r2SCAN meta-GGA predicts that PtCa<sub>3</sub>O<sub>4</sub> [I4/mmm] (remark: doubtful: two programs disagree under PBEsol) has a computed band gap of 2.4 eV.

r2SCAN+rVV10 gives AlCuRu<sub>2</sub> [P4mm] a formation energy of -0.2 eV/atom.

HSE06 hybrid DFT predicts that SnAlMn [Pnma] has a lattice constant a of 6.508 Å, a lattice constant b of 3.229 Å, a lattice constant c of 8.619 Å, a density of 7.358 g/cm³, a mean distance to the nearest neighbour of 2.595 Å and a shortest distance from Mn to its first shell of neighbours of 2.572 Å.

MS1 predicts that PrMn2Ge2 [I4/mmm] (remark: doubtful) has a density of states within about 0.4 eV of the Fermi level of 0.968 states/eV per atom.

DFT-LDA gives RuNbP [F-43m] a shear modulus (Hill average) of 76.35 GPa, a Young's modulus (Hill average) of 205.9 GPa, an elastic constant C11 of 300.7 GPa, an elastic constant C12 of 189.1 GPa, an elastic constant C44 of 94.21 GPa and a Poisson's ratio (Hill average) of 0.348.

DFT (PBEsol) gives TaVC2 [P4/mmm] a computed band gap of 0.0 eV.

rSCAN predicts that Ga<sub>2</sub>Au<sub>2</sub>Ba [I4/mmm] has a computed band gap of 0.0 eV.

DFT (PBEsol) predicts that delafossite AgAlO2 [R-3m] has a mean electronic relative permittivity of 6.021 and a long-wavelength refractive index (mean over directions) of 2.454.

DFT (PBEsol) predicts that AlPd<sub>2</sub>Nb [P4/mmm] has a resistivity times mean free path, ρλ (mean over directions) of 8.991 10⁻¹⁶ Ω m², a resistivity times mean free path, ρλ (in the basal plane) of 7.621 10⁻¹⁶ Ω m², a resistivity times mean free path, ρλ (along c) of 14.04 10⁻¹⁶ Ω m², a Poisson's ratio (Hill average) of 0.318, a longitudinal speed of sound in a polycrystal of 5.702 km/s and a transverse speed of sound in a polycrystal of 2.945 km/s.

PET-OMat-S (machine-learned potential) gives SrErIr4 [F-43m] a bulk modulus of 171 GPa.

r2SCAN0 gives hexagonal La<sub>2</sub>O<sub>3</sub> [P-3m1] (+0.75% strain applied along the [1-100] axis) a computed smallest direct gap of 6.494 eV, an energy relative to the unstrained cell of 0.258 meV/atom and a uniaxial stress, positive in tension of 0.856 GPa. Measurements on La2O3 (C-form, Ia-3) find an optical gap of 5.6 eV (film, onset of strong absorption, UV absorption edge).

PET-OMat-S (machine-learned potential) predicts that PtRuZrSc [F-43m] ((001) biaxial strain, ε = -1%) (remark: without LO-TO splitting) has a highest zone-center phonon frequency of 240 cm-1.

r2SCAN meta-GGA gives Zr<sub>2</sub>CaTeO<sub>8</sub> [Cmmm] ((001) biaxial strain, ε = -3%) a volume of 12 Å³/atom.

r2SCAN meta-GGA predicts that ScZn<sub>3</sub>S<sub>4</sub> [Cmmm] (using the Mg<sub>3</sub>ScS<sub>4</sub> cell parameters) has an electron-phonon coupling constant λ of 0.404 and an electrons' mean free path at 300 K of 5.883 nm.

r2SCAN meta-GGA predicts that Cr<sub>3</sub>MnW<sub>2</sub> [Amm2] has a lowest optical phonon at the zone centre (negative if imaginary) of 120.7 cm⁻¹.

r2SCAN meta-GGA predicts that Al<sub>3</sub>Ga<sub>2</sub>Sc [P-4m2] has a formation energy of -0.2 eV/atom.

optB88-vdW gives Y<sub>2</sub>CN<sub>2</sub>O<sub>2</sub> [P-3m1] (+6.75% shear, axes [11-20] and [1-100]) an energy relative to the unstrained cell of 9.558 meV/atom and a shear stress of 3.209 GPa.

r2SCAN meta-GGA gives SnCu<sub>2</sub>Au [P3m1] a resistivity times mean free path, ρλ (along c) of 8.749 10⁻¹⁶ Ω m².

DFT-LDA predicts that YCaSe<sub>2</sub> [P4/mmm] has a volume of 23 Å³/atom.

HSE06 hybrid DFT predicts that In<sub>4</sub>GeS<sub>3</sub> [I4/mmm] (-1% strain applied along the [100] axis) has a density of states within about 0.2 eV of the Fermi level of 0.227 states/eV per atom, an energy relative to the unstrained cell of 0.740 meV/atom and a uniaxial stress, positive in tension of -0.968 GPa.

PET-OMat-S (machine-learned potential) predicts that InGaP2 [R3m] (on the lattice of InGaAs2) (remark: without LO-TO splitting) has a highest zone-center phonon frequency of 305 cm-1. In experiments on unstrained InGaP2 (alloy, F-43m), the highest zone-centre phonon is 372 cm⁻¹ (infrared transmission).

PET-OMAD-S (machine-learned potential) gives SnGeSi [C2/m] a volume of 25 Å³/atom.

SOGGA gives Ga<sub>3</sub>AgSc<sub>2</sub> [P3m1] a formation energy of -0.6 eV/atom.

Stillinger-Weber (force field) gives Zn<sub>4</sub>HgSSe<sub>4</sub> [R3m] (remark: without LO-TO splitting) a highest zone-center phonon frequency of 431 cm-1.